Calculated properties

| Compound | Symmetry | experimental value | Functional | Atomic volume [Å³/atom] |
|---|---|---|---|---|
| TcMgCa₂O₆ | P2₁/c, no. 14 | - | r2SCAN meta-GGA | 11 |
| Ga₅Cu₂Ti₅ | C2/m, no. 12 | - | r2SCAN meta-GGA | 15 |
| Nb₃SbTe₃ | P6₃/m, no. 176 | - | r²SCAN+rVV10 | 26 |
| CuNa₆F₈ | I4/mmm, no. 139 | - | r²SCAN+U | 13 |
| Pd₂LaBaSb₂ | P-3m1, no. 164 | - | r²SCAN+rVV10 | 27 |
| Np₃HgRb₃S₈ | C2/m, no. 12 | - | r²SCAN+rVV10 | 29 |
| ReCaN₂ | P4/mmm, no. 123 | - | r2SCAN meta-GGA | 12 |
| CdCuAgCl₄ | Imma, no. 74 | - | r2SCAN meta-GGA | 23 |
| Sn₄AgNiSr₂ | Amm2, no. 38 | - | r2SCAN meta-GGA | 26 |
| PuGd₂O₆ | Immm, no. 71 | - | r2SCAN meta-GGA | 13 |
| Ga₄Zr₈CN₃ | P-3m1, no. 164 | - | r2SCAN meta-GGA | 16 |
| ordered AgIn₀.₅Al₀.₅ | C2/m, no. 12 | - | r2SCAN meta-GGA | 19 |
| ZnRh₂Ca₃ | R-3c, no. 167 | - | r2SCAN meta-GGA | 24 |
| HfCuZn | Immm | - | r2SCAN meta-GGA | 16 |
| G-phase Ni₁₆Ti₆Ge₇ | - | - | r2SCAN meta-GGA | 12 |
| AcCa₂TlTe₄ | P2/m, no. 10 | - | r²SCAN+rVV10 | 35 |
| Sm2Ru3Ge5 | Ibam | Sm2Ru3Ge5 (P4/mnc): volume = 17.42 Å³/atom (298 K, diffraction) | r2SCAN meta-GGA | 18 |
| Al₃NiMg₂ | P6₃/mmc, no. 194 | - | r2SCAN meta-GGA | 16 |
| ZnNi₂Tb₂ | Immm, no. 71 | - | r2SCAN meta-GGA | 18 |
| In₃Rh₄Fe | P4/mmm, no. 123 | - | r2SCAN meta-GGA | 16 |
| Sn₂SbSe₄ | Fdd2, no. 43 | - | r²SCAN+rVV10 | 28 |
| Ga₂NaCsI₈ | R-3, no. 148 | - | r²SCAN+rVV10 | 41 |
| Y5GeBi4 | I4/m | - | r²SCAN+rVV10 | 30 |
| ZnRu₂Ta | Fm-3m, no. 225 | - | r2SCAN meta-GGA | 14 |